DFT results

Compound & Space group & System & Method & Remark & Atomic volume [Å^3/atom] & observed \\
\hline
Ta2WMo2 & Fmmm & - & PET-OMAD-S (machine-learned potential) & - & 16.2 & - \\
NaTlZn2Cl6 & Pmm2, no. 25 & pressure: 5 GPa & PET-OMat-S (machine-learned potential) & - & 21.8 & - \\
Pb5S2Se3 & R-3m, no. 166 & uniaxially strained by +1% along [11-20] & LDA & - & 26.1 & - \\
GaAlSb2 & R3m, no. 160 & ε_biax = +1% in the (0001) plane & PBE+D3 & - & 30.1 & - \\
thortveitite (Sc2Si2O7) & C2/m & -1% biaxial strain in the (001) plane & SevenNet-l3i5 (machine-learned potential) & - & 11.7 & unstrained Sc2Si2O7 (C2/m): volume 11.47 Å³/atom (diffraction) \\
fcc elemental tantalum & - & - & WC & - & 18.3 & Ta (P-421m): volume 18.44 Å³/atom (295 K, diffraction) \\
MgZn2O3 & Cmc21 & +1% biaxial strain in the (010) plane & PBE & - & 12.4 & - \\
TiWN & P31m, no. 157 & ε_biax = -1.2% in the (0001) plane & PBE & - & 12.1 & - \\
Li6FePb2 & P-62m, no. 189 & - & PBEsol & - & 18.6 & - \\
palmierite-type Ba3Nb2O8 & - & uniaxially strained by +4.5% along [1-100] & r²SCAN & - & 17.8 & unstrained Ba3Nb2O8 (R-3m): volume 17.29 Å³/atom (diffraction) \\
BaNiS2 & P4/nmm, no. 129 & uniaxially strained by -2% along [110] & PBEsol & - & 20.4 & unstrained BaNiS2 (P4/nmm): volume 21.82 Å³/atom (diffraction) \\
TiIr3O8 & P2/m & - & SevenNet-0 (machine-learned potential) & - & 11.0 & - \\
MgCdSn2P4 & I-4 & +2% biaxial strain in the (001) plane & PET-OMat-S (machine-learned potential) & - & 26.3 & - \\
V2WNb2C5 & R-3m, no. 166 & ε_biax = -1% in the (0001) plane & PET-OMAD-S (machine-learned potential) & - & 9.9 & - \\
CrMoO6 & P4/mmm & at 2.5 GPa & PBEsol & doubtful & 12.5 & - \\
spinel magnesium gallium oxide & - & - & GFN1-xTB (tight binding) & - & 11.0 & - \\